Simulation summary

aluminum arsenide, (110)-oriented slab, roughly 14 Å in thickness, outermost As sites occupied by Sb
functional: r²SCAN
IP: 4.94 eV

wurtzite SiGe [P63mc], In substituting for Si, 25% In
functional: DFT-LDA
lattice parameter a: 3.892 Å
c lattice constant: 6.738 Å
average distance from the dopant site to its 4 nearest neighbors: 2.604 Å
volume change per atom: 6.187 %

Ba2MgB6O12 [R-3, No. 148], K_Ba, 1/4 substitution
functional: MACE-MPA-0 (machine-learned potential)
energy of substitution: 3.65 eV

GaAl4P5 [Imm2, No. 44], (100) facet, 3.9 Å thick film
functional: HSE06@PBE
electron affinity: 3.45 eV

M'-lutetium tantalate
functional: r²SCAN
formation enthalpy: -3.55 eV per atom

sodium bismuth sulfide [Fdd2, No. 43], (010) facet, 8.7 Å thick film
functional: HSE06@PBE
calculated energy gap: 1.32 eV
experiment: NaBiS2 (alloy, Fm-3m): band gap = 1.4 eV (nanostructure, optical absorption)

LaPt3Ga2 [P6/mmm, No. 191], Al_Ga, x_Al = 8.33%
functional: r²SCAN
lattice parameter a: 5.625 Å
c lattice constant: 4.003 Å
average distance from the dopant site to its 6 nearest neighbors: 2.556 Å
volume change per atom: -0.121 %

SiGe5N8 [Pm, No. 6], O_N (site 5 of 8), 1/16 substitution
functional: GGA-PBE
remark: doubtful
total magnetic moment per cell: 0.095 Bohr magnetons
highest spin moment of any atom: 0.008 Bohr magnetons

Na2Se, (110) film, about 10 Å thick, with Li for the outermost Na
functional: r²SCAN
electron affinity: 2.71 eV

zirconium oxide, (100)-oriented slab, roughly 7 Å in thickness, outermost O sites occupied by S
functional: r²SCAN
work function Φ: 4.39 eV

NbWS4 [P-6m2]
functional: optB88-vdW
electronic density of states near the Fermi level (within about 0.4 eV): 0.365 states/eV per atom

chalcopyrite zinc tin phosphide [I-42d, No. 122], (110) facet, 6.0 Å thick film
functional: GGA-PBEsol
mean NN distance: 2.380 Å
distance between the top and bottom atomic planes of the slab: 4.418 Å
shortest interatomic distance: 2.320 Å